Computed values

CePdGe2 (Cmcm) was studied in r²SCAN, where its volume equals 20.7 Å³ per atom. When NiLa2O4 (Cmce) is measured, the volume is 13.44 Å³/atom (diffraction). Within r2SCAN+U, LTO NiLa2O4 is found to have a volume of 13.7 Å³ per atom. Within r²SCAN, MnCuP (P-62m) is found to have a volume of 13.5 Å³ per atom. Mn(OH)3 (Cc) was studied in r2SCAN+U+rVV10, where its volume equals 7.4 Å³ per atom. KOsWO6 (Imma) was studied in r2SCAN+rVV10, where its volume equals 14.7 Å³ per atom. AcLaS3 (Pnma) was studied in r2SCAN+rVV10, where its volume equals 26.3 Å³ per atom. Within r2SCAN0, HeCs2SiF6 (P-3m1) is found to have a volume of 21.7 Å³ per atom. SrLiP (P63/mmc) was studied in r2SCANh, where its volume equals 22.1 Å³ per atom. (SF2)(N3S3F3) (P1) was studied in r2SCAN+rVV10, where its volume equals 16.4 Å³ per atom. Within GGA-PBE, MoV3C4 (Pm-3m) is found to have a volume of 9.4 Å³ per atom. Within r²SCAN, MnNaHO (Cc) is found to have a volume of 12.0 Å³ per atom. Tl10Cd2Cs3 (I4mm) was studied in r²SCAN, where its volume equals 36.0 Å³ per atom. Within r²SCAN, CoCuLiF6 (P42nm) is found to have a volume of 10.5 Å³ per atom. Within r2SCAN+rVV10, Pb2ReO4F3 (Cc) is found to have a volume of 14.9 Å³ per atom. Within rev-vdW-DF2, PtGa2I8 (C2/m) is found to have a volume of 39.1 Å³ per atom. GaBaGeH (P3m1) was studied in r²SCAN, where its volume equals 21.3 Å³ per atom.